DFT results

## rock-salt SrO (Fm-3m)
r²SCAN results
atomic volume: 17.2 Å³ per atom
observed: volume = 17.19 Å³/atom (298 K, diffraction)

## lithium holmium antimonide Li2HoSb (#225)
r²SCAN results
formation enthalpy: -0.39 eV per atom

## sodium iron oxide Na3Fe7O12 (#12)
r2SCAN+U results
D_calc: 4.49 g/cm^3
energy relative to the most stable decomposition products: 78 meV/atom

## LiTiCl3 (F222)
r2SCAN+U+rVV10 results
D_calc: 2.52 g/cm^3
energy relative to the most stable decomposition products: 25 meV/atom

## antifluorite Rb2Te (Fm-3m)
an optimally tuned hybrid (PBE-based, with a spin-orbit correction) results
excess of the minimum direct energy gap over E_g as predicted by the optimally tuned hybrid: 0.21 eV

## MgNiF6 (R-3), compare: mixture
PBEsol against the same mixture results
formation energy with respect to competing phases (PBEsol): -93 meV/atom

## neodymium manganese germanide NdMn2Ge2 (#139)
r²SCAN results
remark: 4f moments left out
maximum local moment m_max: 3.64 μB
saturation magnetization: 0.00 T
magnitude of the spin polarisation of the Fermi-level density of states: 0.0 %
observed: ordered moment = 2.7 μB (for Mn, 2 K, neutron diffraction), saturation moment per atom = 1.2 μB (ThCr2Si2 type, powder, 4.2 K, at 20 kOe, Faraday method)

## Nb2OsAl3 (P63/mmc)
r²SCAN results
N(E_F) divided by the mean N(E) on the fuller side: 0.72
electronic density of states (DOS) averaged over the fuller side: 0.77 per eV per atom

## Ti2O3(SO4) (#33)
HSE results
calculated bandgap: 5.22 eV

## scandium rhodium antimonide ScRh2Sb (#225)
r²SCAN results
magnetic moment: 0.00 μB/atom

## nickel oxide Ni7O8 (#2)
r2SCAN+U results
magnetic moment: 0.00 μB/atom

## cesium bismuth iron oxide CsBi2Fe2O7 (#149)
r2SCAN+U results
D_calc: 6.18 g/cm^3
energy relative to the most stable decomposition products: 104 meV/atom
DOS at E_F: 0.03 per eV per atom

## NaBO2 (#36)
HSE results
calculated minimum direct band gap: 5.91 eV
D_calc: 2.07 g/cm^3
observed: NaBO2 (hexagonal, R-3c): density = 2.464 g/cm³

## Li-Nd-Bi compound Li3NdBi2 (#164)
the free ion's multiplets results
μ_eff (free f ion, 300 K): 3.7 μB

## stibnite Sb2S3 (#62)
HSEsol results
atomic volume: 24.2 Å³ per atom
observed: volume = 24.37 Å³/atom (diffraction)

## Sc2PtSi2 (C2/m)
r²SCAN results
magnetic moment: 0.10 μB/atom